Calculated properties

crystal; space group; case; functional; volume [Å3/atom]; observed
monoclinic Sc2S5; C2; -; r2SCAN+rVV10; 19.6; -
orthorhombic SnGaSr2N3; Pnma; -; DFT (r2SCAN); 16.6; -
orthorhombic SnZrS3; Pnma; no spin; r2SCAN+rVV10; 25.2; SnZrS3 (Pnma): volume = 23.63 Å³/atom (295 K, diffraction)
rhombohedral ScSmS2; R-3m; -; DFT (r2SCAN); 20.1; -
tetragonal indium arsenide; P4_2/mnm; -; r2SCAN+rVV10; 29.6; InAs (F-43m): volume = 27.79 Å³/atom (diffraction)
rhombohedral Ta2Hf3Mg2N8H2; R-3m; -; DFT (r2SCAN); 10.5; -
orthorhombic PdTaY2S6; Pnnm; -; r2SCAN+rVV10; 20.3; -
Tl6SeS2; P31m; -; HSE06+D3; 28.2; -
tetragonal TaSc2MgS6; I-4m2; no spin; r2SCAN+rVV10; 21.1; -
monoclinic TcCrOF5; Pc; -; r2SCAN+U; 12.3; -
monoclinic RuCrSbO7; C2; -; r2SCAN+U+rVV10; 10.5; -
rhombohedral Sn2SrSb2; R-3m; -; r2SCAN+rVV10; 32.1; -
orthorhombic CoVScB6; Pbam; -; DFT (r2SCAN); 8.2; -
AlIrO3; Pc; -; DFT (r2SCAN); 9.8; -
hexagonal GeWN3; P6_3/mmc; no spin; DFT (r2SCAN); 10.9; -
Mn2Rh3O7(OH); Cm; -; DFT (r2SCAN); 10.1; -
monoclinic V2TiO6; C2/m; -; r2SCAN+U; 13.3; -
triclinic WIn3O6; P-1; -; r2SCAN+U; 12.7; -
tetragonal CoFe3Y4B4; P-42m; -; DFT (r2SCAN); 15.8; -
tetragonal InMo2Ti; P4/nmm; -; DFT (r2SCAN); 17.0; -
orthorhombic TiPtYTe5; Cmc2_1; -; r2SCAN+rVV10; 27.2; -
orthorhombic AlPt2; Pnma; no spin; DFT (r2SCAN); 14.6; -
rhombohedral Hf2NiGeTe5; R-3m; -; r2SCAN+rVV10; 27.2; -
triclinic Ir2RhS5; P-1; -; r2SCAN+rVV10; 15.7; -